## triclinic Sn<sub>2</sub>MnO<sub>5</sub> (space group P-1)
HSE results
volume per atom: 12 A^3/atom

## cubic Ni<sub>2</sub>W<sub>3</sub>N (space group P4<sub>1</sub>32)
r²SCAN results
volume per atom: 12 A^3/atom

## Ba3Ca2As2Te2 (space group R-3m)
r²SCAN+rVV10 results
volume per atom: 37 A^3/atom

## trigonal Au<sub>2</sub>Mo<sub>3</sub>N<sub>2</sub> (space group P-3m1)
r²SCAN results
volume per atom: 13 A^3/atom

## trigonal Sn<sub>7</sub>Mg<sub>2</sub>Te<sub>10</sub> (space group P-3m1)
r²SCAN results
volume per atom: 33 A^3/atom

## monoclinic ZnSr<sub>2</sub>TeO<sub>6</sub> (space group P2<sub>1</sub>/c)
r²SCAN results
volume per atom: 13 A^3/atom

## TiW3 (space group Cmcm)
r²SCAN results
volume per atom: 16 A^3/atom

## orthorhombic Sn<sub>2</sub>Sr<sub>3</sub>O<sub>7</sub> (space group Cmcm)
r²SCAN results
volume per atom: 14 A^3/atom
observed: volume 14.12 Å³/atom (diffraction)

## tetragonal Pd<sub>10</sub>Ni<sub>8</sub>Ti<sub>4</sub>ScLu (space group P4/mmm)
r²SCAN results
volume per atom: 14 A^3/atom

## hexagonal Mo<sub>3</sub>P<sub>4</sub> (space group P6<sub>3</sub>/mmc)
r²SCAN results
volume per atom: 15 A^3/atom

## UPt6Sn (space group P4/mmm)
r²SCAN results
volume per atom: 17 A^3/atom

## tetragonal CoAcSi<sub>3</sub> (space group I4mm)
r²SCAN results
volume per atom: 18 A^3/atom

## Be2SiC2 (space group P-4m2)
r²SCAN+rVV10 results
volume per atom: 8 A^3/atom

## monoclinic Ga<sub>33</sub>O<sub>47</sub> (space group Pm)
r²SCAN results
volume per atom: 11 A^3/atom

## orthorhombic HfI<sub>2</sub>Cl<sub>2</sub> (space group Cmmm)
r²SCAN+rVV10 results
volume per atom: 33 A^3/atom

## monoclinic GaInZn<sub>5</sub>O<sub>8</sub> (space group P2/m)
r²SCAN results
volume per atom: 12 A^3/atom

## Na2SrBr4 (space group Pbam)
r²SCAN results
volume per atom: 32 A^3/atom

## Zr5In2B8 (space group P-6m2)
GGA-PBEsol results
volume per atom: 13 A^3/atom

## cubic Os<sub>4</sub>Pb<sub>4</sub>O<sub>13</sub> (space group F-43m)
r²SCAN results
volume per atom: 13 A^3/atom

## orthorhombic Ni<sub>3</sub>Sc (space group Cmcm)
r²SCAN results
volume per atom: 13 A^3/atom

## hexagonal La<sub>3</sub>NTe (space group P6<sub>3</sub>/mmc)
r²SCAN+rVV10 results
volume per atom: 25 A^3/atom

## triclinic SmSeO<sub>5</sub>H (space group P-1)
r²SCAN+rVV10 results
volume per atom: 14 A^3/atom

## monoclinic AlLiKRbAs<sub>2</sub> (space group C2/m)
HSE06+D3 results
volume per atom: 24 A^3/atom

## tetragonal HfMgLu<sub>2</sub>As<sub>4</sub> (space group I4/mmm)
r²SCAN results
volume per atom: 22 A^3/atom